First-principles data

Cs2ZnClF3 (space group Pnma) / r²SCAN / volume per atom: 25 Å3/atom
Cs2RbSbBr6 (space group Fm-3m) / HSEsol / volume per atom: 42 Å3/atom
Sc3BBi (space group Pm-3m) / PBE / volume per atom: 21 Å3/atom
Rb2AgFeF6 (space group #225) / PBE / volume per atom: 17 Å3/atom
K2NaMnF6 (space group #87) / r²SCAN+U / volume per atom: 14 Å3/atom
KCa2Sb2 (space group #139) / r²SCAN / volume per atom: 37 Å3/atom
Sc2CoGe2 (space group #12) / r²SCAN / volume per atom: 17 Å3/atom
C5H4OS2Br2 (space group #15) / r²SCAN+D4 / volume per atom: 15 Å3/atom [experiment: volume = 15.00 Å³/atom (100 K, diffraction)]
Cu2HgI4 (space group #121) / r²SCAN+rVV10 / volume per atom: 32 Å3/atom [experiment: Cu2HgI4 (P-42m): volume = 32.40 Å³/atom (diffraction)]
Ni7Ti2O11 (space group #2) / r²SCAN+U / volume per atom: 10 Å3/atom
Ra2CoF6 (space group I4/mmm) / r²SCAN+U / volume per atom: 16 Å3/atom
CuSeS (space group #198) / r²SCAN+rVV10 / volume per atom: 17 Å3/atom
CaCu3Si4O12 (space group #204) / r²SCAN / volume per atom: 8 Å3/atom
GaSi2As (space group I-42d) / r²SCAN+rVV10 / volume per atom: 21 Å3/atom
CaFeO(PO4) (space group #14) / r²SCAN / volume per atom: 15 Å3/atom
CrGe3Te2 (space group #166) / r²SCAN+rVV10 / volume per atom: 25 Å3/atom
CaAgCuF6 (space group #148) / r²SCAN / volume per atom: 15 Å3/atom
NaCN (space group #44) / HSE06 / volume per atom: 16 Å3/atom
PdV4S8 (space group #119) / r²SCAN / volume per atom: 18 Å3/atom
ScAlF6 (space group #225) / HSE06 / volume per atom: 14 Å3/atom
Sc2Pt2Ga (space group #71) / r²SCAN / volume per atom: 18 Å3/atom
ThP2S6 (space group #84) / r²SCAN+rVV10 / volume per atom: 26 Å3/atom
rhombohedral NiF3 (space group #167) / r²SCAN / volume per atom: 11 Å3/atom
La2Co3Ge5 (space group #72) / PBE / volume per atom: 18 Å3/atom
Mg4SiTe6 (space group #9) / r²SCANh / volume per atom: 32 Å3/atom
Lu2AuO2F3 (space group #12) / HSE06 / volume per atom: 15 Å3/atom
TmPt3B (space group I4mm) / PBE / volume per atom: 16 Å3/atom
HfRu2P2 (space group #139) / PBE / volume per atom: 15 Å3/atom
Sc2IrO6 (space group #136) / r²SCAN / volume per atom: 12 Å3/atom
LaMgBeH7 (space group #19) / r²SCAN / volume per atom: 9 Å3/atom
NaCo2O4 (space group #11) / r²SCAN+U / volume per atom: 11 Å3/atom
Ce2Co5P3 (space group #99) / r²SCAN / volume per atom: 14 Å3/atom